Computed values

MgLi$_2$TiSe$_4$ [I-4]; HSE06; calculated band gap: 2.9 eV
Al$_4$P$_3$Sb [Amm2], under uniaxial strain of -3.6% in the [100] direction, other dimensions fixed; TASK; calculated band gap: 0.6 eV
Sc$_2$PdAl$_6$ [P-3m1]; LDA; calculated band gap: 0.0 eV
CoPt$_3$Al$_4$ [R3], under 1.5 GPa pressure; r2SCAN; calculated band gap: 0.0 eV
Co$_2$Ge$_2$STe$_3$ [R3m], in the unit cell of Sn$_2$Ge$_2$STe$_3$; HSE06; calculated band gap: 0.0 eV
ZrTi$_2$Ru [P4mm]; HSE06; calculated band gap: 0.0 eV
boron nitride (BN) [P-6m2], uniaxial strain ε = +0.5% along [0001]; DD-PBE0; calculated band gap: 6.5 eV; vs measured: unstrained BN (P-6m2): optical gap 6.04 eV (deep-UV cryogenic micro-photoluminescence of the exciton)
CsCl-type CsI [Pm-3m]; MS0; calculated band gap: 4.7 eV; vs measured: band gap 6.3 eV (B2 (CsCl-type))
Ag$_2$Al$_2$TeSe$_3$ [Pm]; HSEsol; calculated band gap: 0.7 eV
CuAg$_2$C$_3$N$_3$Se$_2$S [Cm]; HSE06; calculated band gap: 3.1 eV
HfTi2Te6 [P-31m], -1% biaxial strain in the (0001) plane; r2SCAN+rVV10; calculated band gap: 0.0 eV
BaLa2Hg3 [P4/mmm], on the lattice of CaLa2Hg3; r2SCAN+D3(BJ); calculated band gap: 0.0 eV
Sc$_3$In$_2$Al$_2$N$_7$ [R-3m], biaxially strained by -2% in the (0001) plane; r2SCAN+rVV10; calculated band gap: 0.9 eV
MgCdZn$_3$O$_5$ [R3m]; Hartree-Fock+SOC; calculated band gap: 10.1 eV
Ca$_4$ClF$_7$ [Pm]; r2SCAN; calculated band gap: 6.6 eV
ReNbB$_2$ [Amm2]; HSE06; calculated band gap: 0.0 eV